Formula  Space group  System  Method  Remark  Result  experimental value
ilmenite-type ZnGeO3  -  Co at the Ge position (Co_Ge), 1/8 substitution  HSE06 hybrid DFT  doubtful: the run may have ended in a false, metastable or unconverged electronic or spin state  calculated widest gap near the Fermi level 2.594 eV; calculated gap between filled and empty levels 2.594 eV; net spin moment of the cell 1 μB; largest spin moment on one atom 1.240 μB  -
AgBi3O4Br2  Amm2, orthorhombic  neutral missing Br atom (v_Br) (20-fold site), 30-atom simulation cell  r2SCAN meta-GGA  -  calculated widest gap near the Fermi level 1.865 eV; calculated gap between filled and empty levels 0.000 eV  -
LiAgSO4  I-4  Mn substituting for Ag, 1 in 5  HSE06 hybrid DFT  doubtful: the moment doesn't fit the electron count, so bands are partly filled on this k-mesh  calculated widest gap near the Fermi level 4.450 eV; calculated gap between filled and empty levels 0.000 eV; net spin moment of the cell 4.75 μB; largest spin moment on one atom 4.571 μB  -
W3MoSeTe7  P3m1, trigonal  -  HSE06 hybrid DFT  -  calculated widest gap near the Fermi level 1.021 eV; calculated gap between filled and empty levels 1.021 eV  -
Ga2Al3N5  Imm2, orthorhombic  -  DD-RSH-CAM  -  calculated widest gap near the Fermi level 5.107 eV; calculated gap between filled and empty levels 5.107 eV  Al0.6Ga0.4N (alloy, wurtzite, P63mc): band gap 4.72 eV (film, 295 K, optical transmission)
ScBi3S6  R-3  Se substituting for S (site 2 of 2), 1 in 24  HSE06 hybrid DFT  -  calculated widest gap near the Fermi level 2.556 eV; calculated gap between filled and empty levels 2.556 eV  -
AsOF  Pna21, orthorhombic  -  GW (G₀W₀@r²SCAN)  -  calculated widest gap near the Fermi level 6.772 eV; calculated gap between filled and empty levels 6.772 eV  -
6H-ZnS  P63mc  Sb substituting for Zn (site 2 of 3), 1 in 18  DFT-LDA  doubtful  calculated widest gap near the Fermi level 1.002 eV  undoped ZnS (6H, P63mc): band gap 3.84 eV
AgCuCdGeSe4  I-4, tetragonal  Zn at the Ag position (Zn_Ag), 1/4 substitution  HSE06 hybrid DFT  doubtful  calculated widest gap near the Fermi level 0.638 eV  -
AuAsS4  P-1, triclinic  -  r²SCAN+D3(BJ)  -  calculated widest gap near the Fermi level 1.199 eV; calculated gap between filled and empty levels 1.199 eV  -
In4AlP3As2  Cm, monoclinic  Si at the As position (Si_As), 1/6 substitution  GGA-PBEsol  -  calculated widest gap near the Fermi level 0.447 eV; calculated gap between filled and empty levels 0.000 eV  -
ilmenite-type CaSnO3  -  Zr at the Ca position (Zr_Ca), 1/8 substitution  DSH  doubtful  calculated widest gap near the Fermi level 3.356 eV  undoped CaSnO3 (R-3): band gap 4.4 eV (powder, optical absorption)